Formula, Space group, System, Theory, Remark, Result, observed
As3 Ga2 In2 N1, No. 6, -, GGA-PBEsol, -, average of the 4 shortest interatomic distances from the N site 2.179 Å, -
Fe2 Pd1 Pt1, No. 123, spins alternating (100) planes, PW91, doubtful: it includes the strain energy of another functional's geometry, total energy with respect to the ferromagnetically initialised solution 258.9 meV per Fe atom, -
tetragonal FeTe, -, -, HSE06 hybrid DFT, -, calculated energy band gap 0.00 eV, -
Cd1 In8 Ni1, No. 21, -, GGA-PBEsol, -, DOS near E_F (about ±0.2 eV) 0.434 states/eV per atom, -
CoNiAl2, P21, -1% uniaxial strain along [100], AM05, -, DOS near E_F (about ±0.2 eV) 0.757 states/eV per atom, -
rock-salt AgF, No. 225, +1% biaxial strain in the (110) plane, DFT-LDA, doubtful, DOS near E_F (about ±0.2 eV) 0.262 states/eV per atom, -
zinc-blende SiGe, F-43m, -, PET-MAD-S 1.6 (machine-learned potential), without LO-TO splitting, highest optical phonon frequency at Γ 411 cm⁻¹, "Si0.5Ge0.5 (diamond-type random alloy, Fd-3m): highest zone-centre phonon 490 cm⁻¹ (film, 300 K, Raman scattering)"
O3 Sb1 Tl3, No. 160, -, rSCAN, -, CBM effective mass 0.58 m_0, -